At the DFT-PBE level, GeTiO3 (R-3) shows a mean atomic volume of 15.7 A^3/atom.

At the PW91 level, Ni4Co2PtIrSi8 (Cm) shows a mean atomic volume of 13.0 A^3/atom.

At the MACE-MPA-0 (machine-learned potential) level, AuCu3-type Pt3Nd shows a mean atomic volume of 18.7 A^3/atom. Experimentally, it has a volume of 16.72 Å³/atom (diffraction).

According to DFT-PBE, NbV (Pm-3m) has a mean atomic volume of 15.8 A^3/atom.

At the DFT-PBE level, Cd2Zn3S3Te2 (R3m) shows a mean atomic volume of 26.2 A^3/atom.

At the MACE-MPA-0 (machine-learned potential) level, VTiO4 (Cmmm) shows a mean atomic volume of 10.6 A^3/atom.

At the PET-OMat-S+D3(BJ) (machine-learned potential) level, AlGaInP3 (Cm) shows a mean atomic volume of 21.8 A^3/atom.

According to DFT-r2SCAN, K4HgAs2 (R-3m) has a mean atomic volume of 38.1 A^3/atom. When it is measured, the volume is 37.93 Å³/atom (diffraction).

At the PW91 level, Zr2GeSi3N8 (Pm) shows a mean atomic volume of 12.9 A^3/atom.

According to DFT-PBEsol, TaScGe4 (F222) has a mean atomic volume of 16.5 A^3/atom.

At the DFT-PBEsol level, Al2Ga2ZnPt (R3m) shows a mean atomic volume of 17.4 A^3/atom.

At the DFT-PBE level, AuNa2As (Cmcm) shows a mean atomic volume of 23.3 A^3/atom.

At the DFT-PBEsol level, CaCd3Ge (P4/nmm) shows a mean atomic volume of 23.1 A^3/atom.

At the SevenNet-l3i5 (machine-learned potential) level, AlIn5As4Sb2 (C222) shows a mean atomic volume of 30.7 A^3/atom.

According to DFT-PBE, MgHfO3 (R3c) has a mean atomic volume of 11.8 A^3/atom.

According to PET-MAD-S 1.6 (machine-learned potential), Nb3TaAs3P (P1) has a mean atomic volume of 17.1 A^3/atom.

According to DFT-PBE, TiHfGeSi3 (C2) has a mean atomic volume of 15.7 A^3/atom.

At the DFT-PBEsol level, Sn2GeSeTe2 (P3m1) shows a mean atomic volume of 27.7 A^3/atom.

According to rigid-ion Morse (force field), BCT-ZnO has a mean atomic volume of 12.1 A^3/atom. When ZnO (P63mc) is measured, the volume is 11.90 Å³/atom (298 K, diffraction).

At the SevenNet-0+D3(BJ) (machine-learned potential) level, GaBP2 (P-4m2) shows a mean atomic volume of 15.1 A^3/atom.

According to SevenNet-l3i5+D3(BJ) (machine-learned potential), TaRhO4 (I4_1md) has a mean atomic volume of 11.4 A^3/atom.

According to DFT-PBEsol, Pb2Sn2SiGe5 (C2) has a mean atomic volume of 28.0 A^3/atom.

At the MACE-MPA-0 (machine-learned potential) level, Li4SeS (P4/mmm) shows a mean atomic volume of 17.0 A^3/atom.

At the PET-OMat-S (machine-learned potential) level, WC-type NbN (P-6m2) shows a mean atomic volume of 11.1 A^3/atom. Experimentally, it has a volume of 10.44 Å³/atom (diffraction).

At the PET-OMat-S (machine-learned potential) level, GaCsS2-mC16 shows a mean atomic volume of 33.1 A^3/atom. Experiment gives GaCsS2 (C2/c) a volume of 30.83 Å³/atom (diffraction).

According to PET-MAD-S 1.6 (machine-learned potential), CuAl2 (Immm) has a mean atomic volume of 14.2 A^3/atom. As measured, CuAl2 (I4/mcm) has a volume of 14.96 Å³/atom (diffraction).

According to MACE-MPA-0+D3(BJ) (machine-learned potential), Mo2S3Se (C2/m) has a mean atomic volume of 18.3 A^3/atom.

At the MACE-MPA-0 (machine-learned potential) level, HfZrSn2Si4O16 (P-4m2) shows a mean atomic volume of 11.1 A^3/atom.

At the PBE+D3(BJ) level, Bi2Sb2SeTe5 (P2/m) shows a mean atomic volume of 31.9 A^3/atom.

At the PET-OMat-S (machine-learned potential) level, AlGaP2 (P-4m2) shows a mean atomic volume of 20.9 A^3/atom.

According to DFT-PBE, Zr3CN2 (I4/mmm) has a mean atomic volume of 12.5 A^3/atom.

At the DFT-PBEsol level, Ba3Sc2S6 (I4/mmm) shows a mean atomic volume of 26.9 A^3/atom.